Calculated properties

DFT (PBE) run on Fe₃Co₂Cu₇ [P4̄m2] finished: magnetic moment = 1.0 μB/atom
DFT (PBE) run on Gd3AlC [Pm-3m], -0.5% biaxial strain in the (001) plane finished: magnetic moment = 4.2 μB/atom
DFT (PBE) run on Fe7Co [Cmmm], +2.4% shear strain between [010] and [001] finished: magnetic moment = 2.3 μB/atom
DFT (PBE) run on PdMn [P4/mmm] finished: magnetic moment = 0.0 μB/atom
DFT (PBE) run on CaCo₂P₂ [I4/mmm] finished: magnetic moment = 0.2 μB/atom
DFT (PBE) run on TbNi₄Si [Cmmm], biaxially strained by +0.5% in the (001) plane finished: magnetic moment = 1.0 μB/atom
revPBE run on face-centered cubic Co finished: magnetic moment = 1.7 μB/atom [experiment: saturation moment per atom = 1.7 μB (fcc, approximate value)]
DFT (PBE) run on MnFe4Co2Ni3 [P4mm], on the lattice of MnFe4Pd2Ni3 finished: magnetic moment = 2.0 μB/atom
DFT (PBEsol) run on MnS [R3̄m], biaxially strained by +1.5% in the (101̄0) plane finished: magnetic moment = 0.0 μB/atom
DFT (PBE) run on FeCoPtNi [Pmm2], [010] axis strained uniaxially by +1.6% finished: magnetic moment = 1.4 μB/atom [experiment: unstrained Fe0.25Co0.25Ni0.25Pt0.25 (alloy, Fm-3m): saturation moment per atom = 1.464 μB (magnetization isotherm at 50 K)]
vdW-DF2 run on MnFeCoPd [Pmm2], in the unit cell of MnFeCoNi finished: magnetic moment = 0.0 μB/atom
PBE+U run on BaMnWSnO₆ [F4̄3m] finished: magnetic moment = 0.5 μB/atom
DFT (PBE) run on GdO [R3m] finished: magnetic moment = 0.0 μB/atom
DFT (PBEsol) run on K₄CrPtF₁₂ [R3̄m] finished: magnetic moment = 0.1 μB/atom
DFT (PBEsol) run on cubic NdAlO₃ (remark: not the ground state) finished: magnetic moment = 0.6 μB/atom
DFT-LDA run on paraelectric hexagonal YMnO₃, biaxially strained by +2% in the (101̄0) plane finished: magnetic moment = 0.8 μB/atom [experiment: YMnO3 (hexagonal, P63cm): saturation moment per atom = 0.04 μB (in a saturating field, average per Mn over oxygen-deficient strained film on Al2O3 with coexisting ferromagnetic and antiferromagnetic regions, SQUID magnetometry)]